DFT results

| crystal | space group | case | method | remark | result | lab value |
|---|---|---|---|---|---|---|
| InAlW2O8 | P-3m1 | - | EV93 | - | orientationally averaged electronic relative permittivity ε_r,∞ 3.157; E_onset (α = 10 μm⁻¹) 4.475 eV; optical reflectance for 589 nm light 11.35 %; real part of the complex refractive index at 589 nm 2.016; extinction coefficient k at 589 nm 0.000; real part of the complex refractive index at 193 nm 1.798 | - |
| Si2N2O | Cmc21 | - | PBEsol | - | orientationally averaged electronic relative permittivity ε_r,∞ 3.392; long-wavelength index of refraction (isotropic average) 1.842 | refractive index 1.855 (at 589 nm, middle principal value) |
| HfZrO2Se2 | Pmm2 | - | PBEsol | doubtful | orientationally averaged electronic relative permittivity ε_r,∞ 10.27; long-wavelength index of refraction (isotropic average) 3.204 | - |
| PbCd2SSe2 | Imm2 | - | PBEsol | doubtful | orientationally averaged electronic relative permittivity ε_r,∞ 7.529; long-wavelength index of refraction (isotropic average) 2.744 | - |
| ZnSnCl6 | P312 | - | PBEsol | doubtful | orientationally averaged electronic relative permittivity ε_r,∞ 4.670; long-wavelength index of refraction (isotropic average) 2.161 | - |
| Ag3VTe4 | P-43m | - | PBEsol | doubtful | orientationally averaged electronic relative permittivity ε_r,∞ 9.404; long-wavelength index of refraction (isotropic average) 3.067 | - |
| MgCd4STe4 | I-4m2 | - | PBEsol | doubtful | orientationally averaged electronic relative permittivity ε_r,∞ 7.828; long-wavelength index of refraction (isotropic average) 2.798 | - |
| Cs2AuAs | Cmcm | - | PBEsol | doubtful | orientationally averaged electronic relative permittivity ε_r,∞ 7.571; long-wavelength index of refraction (isotropic average) 2.752 | - |
| InGaCdO4 | R3m | - | PBEsol | doubtful | orientationally averaged electronic relative permittivity ε_r,∞ 5.368; long-wavelength index of refraction (isotropic average) 2.317 | - |
| K2NaNF6 | Fm-3m | - | AK13 | - | orientationally averaged electronic relative permittivity ε_r,∞ 2.360; long-wavelength index of refraction (isotropic average) 1.536; extraordinary minus ordinary refractive index 0.000 | - |
| GaAlPAs | Pmm2 | P = 1.5 GPa | EV93 | - | orientationally averaged electronic relative permittivity ε_r,∞ 8.961; long-wavelength index of refraction (isotropic average) 2.994 | - |
| tin carbide | P6_3mc | - | PBEsol | doubtful | orientationally averaged electronic relative permittivity ε_r,∞ 10.12; long-wavelength index of refraction (isotropic average) 3.180 | - |
| RbMg4Sb3 | P4/mmm | - | AM05 | doubtful | orientationally averaged electronic relative permittivity ε_r,∞ 8.991; long-wavelength index of refraction (isotropic average) 2.999 | - |
| ZnCd4Se5 | I-4 | - | PBEsol | doubtful | orientationally averaged electronic relative permittivity ε_r,∞ 8.657; long-wavelength index of refraction (isotropic average) 2.942 | - |
| thallium arsenic selenide | R3m | under uniaxial strain of +1.5% in the [1-100] direction | PBEsol | doubtful | orientationally averaged electronic relative permittivity ε_r,∞ 14.50; long-wavelength index of refraction (isotropic average) 3.808 | unstrained Tl3AsSe3 (R3m): refractive index 3.15 (single crystal, at 3390 nm, light polarised perpendicular to [100]) |
| NaInSe2 | R-3m | - | PBEsol | doubtful | orientationally averaged electronic relative permittivity ε_r,∞ 7.552; long-wavelength index of refraction (isotropic average) 2.748 | - |
| Rb2Sn2O3 | R-3m | - | PBEsol | doubtful | orientationally averaged electronic relative permittivity ε_r,∞ 5.247; long-wavelength index of refraction (isotropic average) 2.291 | - |
| CaInI3 | R3m | - | PBEsol | - | orientationally averaged electronic relative permittivity ε_r,∞ 4.034; long-wavelength index of refraction (isotropic average) 2.009; extraordinary minus ordinary refractive index -0.015 | - |
| LuZnPO | R-3m | - | PBEsol | doubtful | orientationally averaged electronic relative permittivity ε_r,∞ 8.963; long-wavelength index of refraction (isotropic average) 2.994 | - |
| GaBPAs | Pmm2 | - | HLE16 | doubtful | orientationally averaged electronic relative permittivity ε_r,∞ 9.708; long-wavelength index of refraction (isotropic average) 3.116 | - |
| LiAg2Cl3 | Cmmm | - | PBEsol | doubtful: it relaxed to a cell whose proportions differ from the given one's by over 8% | orientationally averaged electronic relative permittivity ε_r,∞ 4.634; E_onset (α = 10 μm⁻¹) 3.481 eV; optical reflectance for 589 nm light 15.80 %; real part of the complex refractive index at 589 nm 2.320; extinction coefficient k at 589 nm 0.000; real part of the complex refractive index at 193 nm 1.980 | - |
| ordered Hg0.25Zn0.75S | P3m1 | - | PBEsol | doubtful | orientationally averaged electronic relative permittivity ε_r,∞ 7.038; long-wavelength index of refraction (isotropic average) 2.653 | - |
| ordered Sn0.25Si0.75O2 | C2 | (001) plane strained biaxially by +3% | PBEsol | - | orientationally averaged electronic relative permittivity ε_r,∞ 2.429; long-wavelength index of refraction (isotropic average) 1.559 | - |
| LuBiO4 | P2_1/c | - | PBEsol | doubtful | orientationally averaged electronic relative permittivity ε_r,∞ 6.915; long-wavelength index of refraction (isotropic average) 2.630 | - |
| Al8P5As3 | Pm | - | PBEsol | doubtful | orientationally averaged electronic relative permittivity ε_r,∞ 8.753; long-wavelength index of refraction (isotropic average) 2.958 | - |
| half-Heusler titanium nickel tin | F-43m | - | PBEsol | doubtful | orientationally averaged electronic relative permittivity ε_r,∞ 23.57; long-wavelength index of refraction (isotropic average) 4.855 | - |
| Ca2SbH | P4/nmm | - | PBEsol | doubtful | orientationally averaged electronic relative permittivity ε_r,∞ 9.971; long-wavelength index of refraction (isotropic average) 3.158 | - |
| Li3N | P6/mmm | - | r2SCAN | - | orientationally averaged electronic relative permittivity ε_r,∞ 5.114; long-wavelength index of refraction (isotropic average) 2.261 | refractive index 2.12 (at 589 nm, only one index listed) |
| CuAl3As2Se2 | P-4m2 | - | PBEsol | doubtful | orientationally averaged electronic relative permittivity ε_r,∞ 9.093; long-wavelength index of refraction (isotropic average) 3.015 | - |
| Tl2TeO2F4 | I4/m | - | HLE16 | - | orientationally averaged electronic relative permittivity ε_r,∞ 2.537; long-wavelength index of refraction (isotropic average) 1.593 | - |
| InGaMgS4 | R3m | - | PBEsol | doubtful | orientationally averaged electronic relative permittivity ε_r,∞ 7.272; long-wavelength index of refraction (isotropic average) 2.697 | - |
| KScTe2 | P6_3/mmc | - | PBEsol | doubtful | orientationally averaged electronic relative permittivity ε_r,∞ 8.682; long-wavelength index of refraction (isotropic average) 2.946 | - |